First-principles data

As measured, undoped BiSbSe2Te (alloy, R-3m) has a band gap of 0.16 eV (300 K, onset of infrared transmittance).
Q: What does r²SCAN+rVV10 give for an I atom occupying a Te lattice site in rhombohedral BiSbSe2Te (R3m) (1 out of 7)?
A: The calculated largest eigenvalue gap in the neighborhood of the Fermi level is 0.755 eV and the calculated E_gap (HOMO-LUMO) is 0.000 eV.

Task: estimate the vdW-DF result for a sheet of NbSSe (R3m) (2 layers) (remark: doubtful).
Answer: vacuum work function 5.8 eV

Task: estimate the PBE result for a 2D slab of tetragonal platinum cadmium antimonide PtCdSb3 (I4mm) (3-layer) (remark: doubtful).
Answer: vacuum work function 4.4 eV

Q: What does PBE0@PBE give for an orthorhombic InGaSTe(100) slab (Pmn2_1) (film 8.2 angstroms in thickness)?
A: The calculated band gap is 1.6 eV.

Task: estimate the MACE-MPA-0 (machine-learned potential) result for neutral O at an interstitial site in fluorite-type PtAl2 (in the platinum-rich limit, using a cell of 24 atoms).
Answer: energy of formation -1.5 eV

Q: What does SevenNet-0+D3(BJ) (machine-learned potential) give for a 2D slab of Mo3WP4Br4?
A: The ΔEf is -0.4 eV atom⁻¹.

Task: estimate the MACE-MPA-0 (machine-learned potential) result for Pb substituting for Sn in δ-AuSn (P63/mmc) (1 in 16).
Answer: energy of substitution 0.2 eV

Experimentally, LaAlO3 (R-3c) has a band gap of 5.6 eV (single crystal, optical measurement).
Task: estimate the HSE06@PBE result for cubic LaAlO3 (Pm-3m).
Answer: calculated band gap 5.1 eV